Ce3OsI3 [P21/m] by r²SCAN+rVV10 → formation enthalpy -1.12 eV per atom
cubic InIr4Y [F-43m] by r2SCAN meta-GGA → formation enthalpy -0.44 eV per atom
tetragonal HfSnTa [P4/nmm] by r2SCAN meta-GGA → formation enthalpy -0.26 eV per atom
triclinic C21H12F3NO3 [P-1] by r²SCAN+rVV10 → formation enthalpy -0.29 eV per atom
monoclinic H8O8PbSr2 [P21/c] by r2SCAN meta-GGA → formation enthalpy -1.55 eV per atom
Ba2FeO4 [Pnma] by r²SCAN+U → formation enthalpy -2.40 eV per atom
rhombohedral B2K2O6Sn [R-3m] by r2SCAN meta-GGA → formation enthalpy -2.30 eV per atom
monoclinic Ni2Sn2Y [C2/m] by r2SCAN meta-GGA → formation enthalpy -0.47 eV per atom
monoclinic Ga2MnS4 by r2SCAN meta-GGA → formation enthalpy -0.91 eV per atom
β-Sb2Te3 by r²SCAN+rVV10 → formation enthalpy -0.05 eV per atom [lab value: Sb2Te3 (R-3m): formation enthalpy -59.05 kJ/mol (powder, 298 K, EMF with glycerol electrolyte)]
Ba2Pd3As2 [P21/c] by r²SCAN+rVV10 → formation enthalpy -0.90 eV per atom
monoclinic PbS4SiSr [P21/m] by r²SCAN+rVV10 → formation enthalpy -1.28 eV per atom
Cs2CdI3Br [Immm] by r²SCAN+rVV10 → formation enthalpy -1.41 eV per atom
CsBeCrSe3 [Cmcm] by r²SCAN+rVV10 → formation enthalpy -1.08 eV per atom
monoclinic Bi2Cl12Cs4Cu [C2/m] by r²SCAN+U+rVV10 → formation enthalpy -1.65 eV per atom
monoclinic AcF7Rb3 [Cm] by r2SCAN meta-GGA → formation enthalpy -3.17 eV per atom
Sr4BiSbN [Cmcm] by r²SCAN+rVV10 → formation enthalpy -1.08 eV per atom
orthorhombic AlBa2ScTe5 [Cmc21] by r²SCAN+rVV10 → formation enthalpy -1.52 eV per atom
triclinic Br8CoCsCu2 [P-1] by r²SCAN+U+rVV10 → formation enthalpy -0.62 eV per atom
orthorhombic InZr5 [Cmmm] by r2SCAN meta-GGA → formation enthalpy -0.17 eV per atom
hexagonal LaPd2Sb2Sr [P63/mmc] by r²SCAN+rVV10 → formation enthalpy -1.14 eV per atom
FeNi3Pt [P-1] by r2SCAN meta-GGA → formation enthalpy -0.13 eV per atom
monoclinic Ca3N6Tm2U [C2/m] by r2SCAN meta-GGA → formation enthalpy -1.73 eV per atom
orthorhombic Mo4Sc2Si5 [Ibam] by r2SCAN meta-GGA → formation enthalpy -0.65 eV per atom
Ti3MoC4 [I4/mmm] by r2SCAN meta-GGA → formation enthalpy -0.77 eV per atom
monoclinic Mn2O6SbYb [P21/c] by r²SCAN+U → formation enthalpy -2.30 eV per atom
C24H20N4 [I-42m] by r²SCAN+rVV10 → formation enthalpy 0.03 eV per atom
rhombohedral NiOs3Sc2 [R-3m] by r2SCAN meta-GGA → formation enthalpy -0.44 eV per atom
orthorhombic CoSiV2 [Ama2] by r2SCAN meta-GGA → formation enthalpy -0.40 eV per atom
trigonal Ag2Sc3Zn [P-3m1] by r2SCAN meta-GGA → formation enthalpy -0.31 eV per atom
monoclinic As2Cl6O2 [P21/c] by r²SCAN+rVV10 → formation enthalpy -0.84 eV per atom
triclinic C17H15FO3S [P-1] by r²SCAN+rVV10 → formation enthalpy -0.21 eV per atom